β-ThNi2P2
functional: LDA
DOS near EF (about ±0.2 eV): 0.457 states/eV per atom

ReSSe [R3m]
functional: LDA
DOS near EF (about ±0.2 eV): 0.661 states/eV per atom
average Fermi velocity: 3.624 10⁵ m/s

WSSe [P3m1], +2.4% biaxial strain in the (0001) plane, other dimensions held
functional: GFN1-xTB (tight binding)
calculated energy band gap: 0.87 eV
measured: WSSe (P3m1): optical gap = 1.9 eV (film, 1 layer, 0 K, photoluminescence)

Ti-Rh-Al compound TiRhAl2 [I4/mmm, #139]
functional: PBE
E_form: -0.58 eV/atom

Ga2AsSb [R3m, #160], fixed In2AsSb cell
functional: PBE
nearest-neighbor distance averaged over all atoms: 2.706 angstrom
average distance from the Ga site to its 4 nearest neighbors: 2.770 angstrom

W3MoS2Se6 [P3m1, #156]
functional: HSE06@PBE
calculated minimum direct band gap: 1.689 eV

tetragonal WO3 [P4/ncc, #130]
functional: PBEsol
volume per atom: 13.6 Å3/atom
measured: volume = 13.74 Å³/atom (diffraction)

CdSnO2 (cadmium tin oxide) [P4mm, #99]
functional: MACE-MPA-0 (machine-learned potential)
remark: doubtful: it includes the strain energy of another functional's geometry
E_form: -1.11 eV/atom